Simulation summary

cubic C₆Cs₂FeMgN₆ (space group Fm3̄m) | r²SCAN+rVV10 | computed smallest direct gap: 4.77 eV
cotunnite NOTa | r2SCAN | shear modulus: 85 GPa | elastic modulus (E): 233 GPa
YRu2 (space group Fd-3m) | r2SCAN | bulk modulus K: 177 GPa
orthorhombic FeGeMn (space group Pnma) | r2SCAN | magnetization M: 1.80 μB/atom
Cs2Te (space group Pnma) | r2SCAN | mean atomic volume: 53.2 Å3/atom
cubic perovskite O₃SrTi | HSE06 | computed energy gap: 3.34 eV; vs measured: band gap 3.2 eV (bulk)
tetragonal CdMg₄Te₅ (space group I4̄m2) | HSE06 | magnetization M: 0.00 μB/atom
cubic Mo₇U (space group Im3̄m) | PBE | magnetization M: 0.00 μB/atom
trigonal Ge₅I₁₀Sn₂Te₂ (space group P3̄m1), gap: HSE06, wavelength: 589, thickness: 500 | an independent-particle absorption spectrum (r²SCAN+rVV10, shifted to HSE06's gap) | computed energy of the absorption threshold above the fundamental gap: 0.23 eV | polarization anisotropy of the absorption onset: 0.06 eV | α at λ = 589 nm: 6.66 per μm | maximum theoretical power conversion efficiency (PCE) of a solar absorber layer 500 nm thick: 19.2 % | n at 589 nm: 3.46 | Δn at 589 nm: 0.051
cubic Fe₃Sb₄U₃ (space group I4̄3d) | PBE | ρ_calc: 11.19 g/cc | energy relative to competing phases: -48 meV per atom | E_coh: 4.72 eV atom⁻¹ | density of states at the Fermi level: 0.62 per eV per atom
Rb2NaCrI6 (space group P-3m1) | r2SCAN | ρ_calc: 3.89 g/cc | energy relative to competing phases: 21 meV per atom | E_coh: 2.59 eV atom⁻¹
CeNi3Si2 (space group Cmmm) | r2SCAN | enthalpy of formation: -0.66 eV atom⁻¹
TmMg3 (space group P63/mmc) | PBEsol | Hubbard-I promotion energy of an f electron into empty conduction states: 4.9 eV
monoclinic Ba₂Na₁₀O₇ (space group Cm) | PBEsol | ρ_calc: 3.28 g/cc
rhombohedral F₆MgSi (space group R3̄) | r²SCAN0 | computed smallest direct gap: 11.91 eV | ρ_calc: 3.10 g/cc | energy relative to competing phases: -72 meV per atom
monoclinic KMoO₆V (space group Cm) | PBEsol | magnetization M: 0.00 μB/atom
rhombohedral CrI₃ | HSE06 | computed smallest direct gap: 1.98 eV; vs measured: CrI3 (R-3): optical gap 1.5 eV (film, 1 layer, differential reflectance)
cubic CsF (space group F4̄3m) | r2SCAN | mean atomic volume: 35.5 Å3/atom; vs measured: CsF (Fm-3m): volume 27.11 Å³/atom (diffraction)
tetragonal FeMnNa₂P₂ (space group P4̄m2) | r2SCAN | mean atomic volume: 17.7 Å3/atom
rhombohedral AgF₄Mn (space group R3̄) | PBE | ρ_calc: 4.28 g/cc | energy relative to competing phases: 37 meV per atom | E_coh: 3.78 eV atom⁻¹
tetragonal Cl₆Cs₂Sb (space group P4/mmm) | r2SCAN | magnetization M: 0.00 μB/atom
hexagonal MgSe₂Zr (space group P6₃/mmc) | r2SCAN | ρ_calc: 5.60 g/cc | energy relative to competing phases: 82 meV per atom | E_coh: 4.55 eV atom⁻¹
triclinic NbP₈Pd (space group P1̄) | r2SCAN | bulk modulus K: 93 GPa
orthorhombic Co₂Fe₅Ge (space group Fmmm) | PBE | ρ_calc: 8.35 g/cc | energy relative to competing phases: 23 meV per atom | E_coh: 4.87 eV atom⁻¹ | density of states at the Fermi level: 0.67 per eV per atom